First-principles data

Q: What does B3LYP give for Na2Ti2As2O (I4/mmm)?
A: The calculated band gap is 0.75 eV.

Q: What does HSE06+D3 give for rhombohedral LaAlO3?
A: The calculated band gap is 5.43 eV.
In experiments on it, the band gap is 5.6 eV (perovskite).

Task: estimate the r²SCAN0 result for Pb3Bi2S6 (Cmcm) (remark: it relaxed far from the starting structure).
Answer: calculated band gap 2.00 eV

Task: estimate the HSE06 with spin-orbit coupling result for xenotime YPO4 (I4_1/amd) (structure relaxed at the r²SCAN level).
Answer: calculated band gap 7.83 eV
Experiment gives YPO4 (I41/amd) an optical gap of 8.55 eV (powder, 7 K, exciton peak in VUV luminescence excitation spectrum).

Task: estimate the HSE06 result for γ-Ge3N4.
Answer: calculated band gap 3.47 eV

Task: estimate the HSE06 with spin-orbit coupling result for chalcopyrite CdGeP2 (structure relaxed at the r²SCAN level).
Answer: calculated band gap 1.67 eV
Experimentally, it has a band gap of 1.8 eV.

Task: estimate the DD-r²SCANH result for Si (structure relaxed at the r²SCAN level).
Answer: calculated band gap 1.13 eV
Experiment gives it a band gap of 1.12 eV (cubic, 298 K).

Q: What does PBE0 give for YIG (Y3Fe5O12) (based on the r²SCAN + U crystal structure)?
A: The calculated band gap is 3.99 eV.
Measurements on it find a band gap of 3.0 eV.

Task: estimate the LAK result for MgB4 (Pnma).
Answer: calculated band gap 0.49 eV

Task: estimate the DD-RSH-CAM with spin-orbit coupling result for half-Heusler ZrNiSn (structure relaxed at the r²SCAN level).
Answer: calculated band gap 0.29 eV
When it is measured, the band gap is 0.5 eV (half-Heusler, single crystal, angle-resolved photoemission spectroscopy).

Task: estimate the BEEF-vdW result for NaCrSi2O6 (C2/c).
Answer: calculated band gap 2.22 eV

Task: estimate the PBE0 result for spinel MnCr2S4 (Fd-3m).
Answer: calculated band gap 2.64 eV

Q: What does HSEsol give for LuFeO3 orthoferrite?
A: The calculated band gap is 3.58 eV.
Measurements on LuFeO3 (Pnma) find an optical gap of 2.06 eV (orthorhombic perovskite, powder, UV-visible absorbance).

Task: estimate the r²SCAN+rVV10, corrected for spin-orbit coupling result for tetragonal BaWO4.
Answer: calculated band gap 5.17 eV

Q: What does HSE06 give for yellow InCl?
A: The calculated band gap is 2.92 eV.

Q: What does SCAN give for argyrodite (Ag8GeS6) (remark: it relaxed far from the starting structure)?
A: The calculated band gap is 0.92 eV.
In experiments on Ag8GeS6 (Pna21), the band gap is 1.39 eV (single crystal, photocurrent quantum yield spectra).

Task: estimate the HSE06 result for Sr(N3)2 (Fddd).
Answer: calculated band gap 5.00 eV

Task: estimate the r²SCAN0 result for trirutile NiTa2O6.
Answer: calculated band gap 5.60 eV

Q: What does rVV10 give for Ni2Mo3O8 (P6_3mc)?
A: The calculated band gap is 0.25 eV.
In the lab, it shows a band gap of 1.7 eV (polar hexagonal A2Mo3O8 (kamiokite type), single crystal, optical transmittance).

Q: What does PBE0 give for BaCuSF (P4/nmm)?
A: The calculated band gap is 3.54 eV.
Experimentally, BaCuSF (P4/nmm) has a band gap of 3.2 eV (298 K, bulk sample, undoped).

Q: What does HSE06+D3 give for cubic perovskite CsSnCl3?
A: The calculated band gap is 1.14 eV.
In experiments on it, the optical gap is 2.83 eV (at room temperature, by diffuse reflectance, on a powder).

Q: What does an optimally tuned hybrid with spin-orbit coupling give for tetragonal CsPb2Br5 (I4/mcm) (on the r2SCAN+rVV10 structure)?
A: The calculated band gap is 4.14 eV.
In experiments on it, the optical gap is 3.8 eV (powder, diffuse reflectance onset).

Task: estimate the PBE0 result for Sr2SnS3F2 (Pnma).
Answer: calculated band gap 3.99 eV
Measurements on Sr2SnS3F2 (orthorhombic) find a band gap of 3.06 eV.

Task: estimate the rev-vdW-DF2 result for K2CuGa3Se6 (C2/c).
Answer: calculated band gap 1.10 eV

Q: What does HISS give for tetragonal AgInS2 (structure relaxed at the r²SCAN level)?
A: The calculated band gap is 1.94 eV.
In experiments on it, the band gap is 1.87 eV (chalcopyrite, 300 K).

Q: What does evGW0 give for δ-CsSnI3 (at the r2SCAN+rVV10 geometry)?
A: The calculated band gap is 3.53 eV.

Task: estimate the BEEF-vdW result for AlSb.
Answer: calculated band gap 1.27 eV
Experimentally, it has a band gap of 1.6 eV.

Q: What does HSE06+D3 give for KIn(TeO3)2 (Pnma)?
A: The calculated band gap is 3.96 eV.

Task: estimate the CAM-B3LYP result for KInSe2 (C2/c) (at the r2SCAN+rVV10 geometry).
Answer: calculated band gap 5.04 eV
Measurements on KInSe2 (C2/c) find a band gap of 2.71 eV (film, UV/visible spectroscopy).

Q: What does AM05 give for K2Mg(CO3)2 (R-3m)?
A: The calculated band gap is 4.10 eV.

Task: estimate the G0W0@r²SCAN result for defect chalcopyrite ZnGa2S4 (structure relaxed at the r²SCAN level).
Answer: calculated band gap 3.99 eV

Q: What does DD-r²SCANH with spin-orbit coupling give for Bi3(TeO6)(BO3) (P63) (on the r2SCAN structure)?
A: The calculated band gap is 4.31 eV.